{"formula": "orthorhombic ZnSb", "sg": "Pbca", "observed": "shear modulus = 30.6 GPa (polycrystal, 295 K, from ultrasonic speeds and density), Young's modulus = 80.6 GPa (single crystal, 300 K, Hill average of ultrasonic elastic constants), Poisson's ratio = 0.253 (single crystal, 300 K, Hill average of ultrasonic elastic constants)", "xc": "MS2", "isotropic shear modulus [GPa]": 31.8, "isotropic Young's modulus [GPa]": 80.6, "isotropic Poisson's ratio": 0.267, "elastic constant C11 [GPa]": 102, "elastic constant C12 [GPa]": 34.7, "elastic constant C13 [GPa]": 35.6}
{"formula": "HgIn2Te4", "sg": "I-42m", "observed": "C11 = 43.1 GPa (defect stannite, single crystal, 77 K or room temperature, ultrasonic pulse superposition), C12 = 25.4 GPa (defect stannite, single crystal, 77 K or room temperature, ultrasonic pulse superposition), C13 = 21.8 GPa (defect stannite, single crystal, 77 K, ultrasonic)", "xc": "revTPSS", "isotropic shear modulus [GPa]": 13.2, "isotropic Young's modulus [GPa]": 33.7, "isotropic Poisson's ratio": 0.271, "elastic constant C11 [GPa]": 36.5, "elastic constant C12 [GPa]": 23.5, "elastic constant C13 [GPa]": 17.2}
{"formula": "B20 CoSi", "sg": "P213", "observed": "C11 = 354.3 GPa (single crystal, 6.5 K, sound velocities), C12 = 131.3 GPa (single crystal, 300 K)", "xc": "PBE0", "isotropic shear modulus [GPa]": 110, "isotropic Young's modulus [GPa]": 281, "isotropic Poisson's ratio": 0.279, "elastic constant C11 [GPa]": 332, "elastic constant C12 [GPa]": 151, "elastic constant C13 [GPa]": 151}
{"formula": "zincblende AlSb", "observed": "shear modulus = 31.9 GPa, Young's modulus = 79.4 GPa (zincblende, isotropic polycrystal average), Poisson's ratio = 0.268 (isotropic average of measured elastic constants), C11 = 89.4 GPa (300 K), C12 = 43.4 GPa", "xc": "rev-vdW-DF2", "isotropic shear modulus [GPa]": 29.2, "isotropic Young's modulus [GPa]": 73.6, "isotropic Poisson's ratio": 0.260, "elastic constant C11 [GPa]": 77.8, "elastic constant C12 [GPa]": 37.6, "elastic constant C13 [GPa]": 37.6}